cristobalite-type germanium oxide [#92]; DFT-PBE; volume: 15.8 Å^3/atom; vs experiment: GeO2 (P42/mnm): volume 9.26 Å³/atom (diffraction)
Pd2Pt4Ge3 [Amm2]; PET-OMat-S (machine-learned potential); volume: 15.8 Å^3/atom
B1 germanium carbide; PET-OMat-S (machine-learned potential); volume: 10.5 Å^3/atom
BiAgAsI [#160]; DFT-r2SCAN; volume: 29.0 Å^3/atom